First-principles data

## Pb2CdSn2S5 [No. 166]
WC results
atomic volume: 24 Å³/atom

## Ga4P2AsSb [No. 156], -1% uniaxial strain along [1-100]
GFN1-xTB (tight binding) results
remark: without LO-TO splitting
highest phonon wavenumber at q = 0 (without LO–TO splitting): 334 cm-1

## Ta2TiSi3C6 [P3m1], +1.2% shear strain between [0001] and [11-20]
PBEsol results
lowest q = 0 optical phonon frequency ν_opt (minus sign if imaginary): 45.53 cm-1

## TaRu2 [No. 194]
r²SCAN results
ρ: 14.16 g/cm3
mean nearest-neighbour distance: 2.587 angstrom
unit-cell edge length a: 4.379 angstrom
lattice parameter c: 5.412 angstrom
first-shell ⟨d⟩ at the Ru site: 2.801 angstrom

## BaPb3Sb2O [No. 107]
HSE06 results
max. Γ phonon freq. (computed cell): 273.0 cm-1

## Ca3CuAg2 [No. 123]
PBEsol results
atomic volume: 23 Å³/atom

## MgZnO2 [Pmmn]
PBEsol results
remark: without LO-TO splitting
highest phonon wavenumber at q = 0 (without LO–TO splitting): 527 cm-1

## LaAu2Ag2 [I4/mmm]
r²SCAN results
E_form: -0.5 eV atom⁻¹

## Ta [Im-3m], +1% uniaxial strain along [001]
r²SCAN results
in-plane ρλ product: 4.301 10⁻¹⁶ Ω m²
product of resistivity and electron mean free path along the c direction: 4.449 10⁻¹⁶ Ω m²
strain energy: 0.555 meV/atom
longitudinal stress in uniaxial tension (+) or compression (−): 1.194 GPa

## HfNbIn [No. 107]
PBEsol results
in-plane ρλ product: 12.37 10⁻¹⁶ Ω m²
product of resistivity and electron mean free path along the c direction: 16.53 10⁻¹⁶ Ω m²

## alpha-GeTe, -0.5% biaxial strain in the (0001) plane
mBEEF results
atomic volume: 26 Å³/atom
experiment: unstrained GeTe (Fm-3m): volume = 27.27 Å³/atom (diffraction)

## Al4N3P [I-42m], on the lattice of Ga4N3P
HSE12 results
calculated E_gap: 2.2 eV

## Ta5Pt [C2/m]
HSE06 results
incompressibility: 229 GPa

## InSb2GaAlAs5 [Cm]
MACE-MPA-0 (machine-learned potential) results
atomic volume: 28 Å³/atom

## Pt4Pd4ZnAg [No. 12]
r2SCAN+SOC results
mean density of states in a window of roughly ±0.4 eV centred on EF: 1.089 states/eV per atom

## Mg3AlGaSe6 [No. 160], -1.5% uniaxial strain along [1-100]
r2SCAN+D3(BJ) results
lowest q = 0 optical phonon frequency ν_opt (minus sign if imaginary): 21.56 cm-1

## Ag2InGaO4 [No. 166], 2 + 2 superlattice
PET-OMAD-S+D3(BJ) (machine-learned potential) results
average lattice thermal conductivity at 300 K: 12.49 W m⁻¹ K⁻¹
in-plane (⊥ c) lattice thermal conductivity at 300 K: 11.37 W m⁻¹ K⁻¹
κL along the c axis at 300 K: 14.73 W m⁻¹ K⁻¹
average lattice thermal conductivity of the isotopically pure crystal at 300 K: 12.57 W m⁻¹ K⁻¹

## CsRbZnSe [No. 216], on the lattice of CsRbZnTe
r²SCAN results
remark: without LO-TO splitting
highest phonon wavenumber at q = 0 (without LO–TO splitting): 66 cm-1

## In3GaSe3S [No. 160], at 1 GPa
HSE06+D3(BJ) results
calculated E_gap: 1.3 eV

## ZnAl3 [I4/mmm]
r²SCAN results
elastic constant C13: 65.91 GPa
elastic constant C33: 132.6 GPa
elastic constant C44: 34.67 GPa
direction-averaged Drude plasma frequency: 11.93 eV
ωp (basal plane): 11.99 eV
unscreened plasma frequency along c: 11.78 eV

## KPS [No. 11]
SevenNet-0 (machine-learned potential) results
Hill shear modulus: 8.97 GPa
polycrystalline Young's modulus (Hill): 22.95 GPa
Hill-averaged Poisson ratio: 0.280
isotropic aggregate VP: 3.886 km s⁻¹
S-wave velocity of the polycrystalline material: 2.150 km s⁻¹
Debye temperature from elastic constants: 231.7 K

## Nb3CN2 [No. 189]
RPA@r2SCAN results
E_form: -0.9 eV atom⁻¹

## Nb3Mn2Fe [No. 123]
PBEsol+DMFT results
highest long-lived on-site d-electron moment in the paramagnetic (PM) phase: 0.751 Bohr magnetons
maximum instantaneous local moment of a d shell: 1.853 Bohr magnetons
quasiparticle mass enhancement factor m*/mb: 1.690

## AlInNb2O8 [No. 8]
LDA results
atomic volume: 13 Å³/atom